{"formula": "GaAl2P3", "sg": "I-4m2", "case": "ε_[001] = +1.6%, uniaxial", "xc": "WC", "directional harmonic mean hole mass ⟨1/m_h*⟩⁻¹ [m_0]": 0.300}
{"formula": "AlBN2", "sg": "P3m1", "case": "ε_[1-100] = -0.75%, uniaxial", "xc": "HSE06@PBE", "computed minimum direct band gap [eV]": 6.558}
{"formula": "cadmoselite (CdSe)", "case": "at 1 gigapascals", "measured": "CdSe (P63mc) at ambient pressure: volume 28.05 Å³/atom (diffraction)", "xc": "PET-OMAD-S (machine-learned potential)", "average volume per atom [Å3/atom]": 27.6}
{"formula": "ordered MgTe0.5Se0.5", "sg": "Cm", "xc": "vdW-DF-C09", "m_e* [m_0]": 0.20}
{"formula": "cubic BAs", "sg": "F-43m", "case": "(111) biaxial strain, ε_∥ = +2.4%, ε_⊥ = 0", "xc": "PBE", "directional harmonic mean hole mass ⟨1/m_h*⟩⁻¹ [m_0]": 0.230, "strain energy per atom [meV/atom]": 16.62, "⟨σ_∥⟩ (tension positive) [GPa]": 7.491}
{"formula": "PtCuAl", "sg": "P3m1", "xc": "r2SCAN", "average volume per atom [Å3/atom]": 14.0}
{"formula": "MgBe2N2", "sg": "P-3m1", "xc": "PBE0", "computed electronic band gap [eV]": 6.12}
{"formula": "HfSnO4", "sg": "I41/amd", "xc": "PBE", "computed electronic band gap [eV]": 2.58}
{"formula": "ZnO", "sg": "F-43m", "case": "at 12 gigapascals", "measured": "ZnO (wurtzite (B4), P63mc) at ambient pressure: bulk modulus 144 GPa (ultrasonic pulse technique)", "xc": "PBEsol", "bulk modulus B [GPa]": 199}
{"formula": "alpha-LiBi", "measured": "density 7.43 g/cm³ (tetragonal, X-ray), a = 3.361, c = 4.24 Å (α, L1_0)", "xc": "PBEsol", "ρ_calc [g/cm3]": 7.767, "mean nearest-neighbor separation [Å]": 3.151, "unit cell dimension a [Å]": 3.304, "cell parameter along the c axis [Å]": 4.228, "average Li-site bond length (12 nearest neighbors) [Å]": 3.202}
{"formula": "W2RuCu", "sg": "I4/mmm", "case": "fixed Ta2RuCu cell", "xc": "PBEsol", "(ρλ)_ab [10⁻¹⁶ Ω m²]": 8.603, "(ρλ)_c [10⁻¹⁶ Ω m²]": 10.54}
{"formula": "ScInN2", "sg": "R3m", "xc": "LDA", "m_e* [m_0]": 0.20}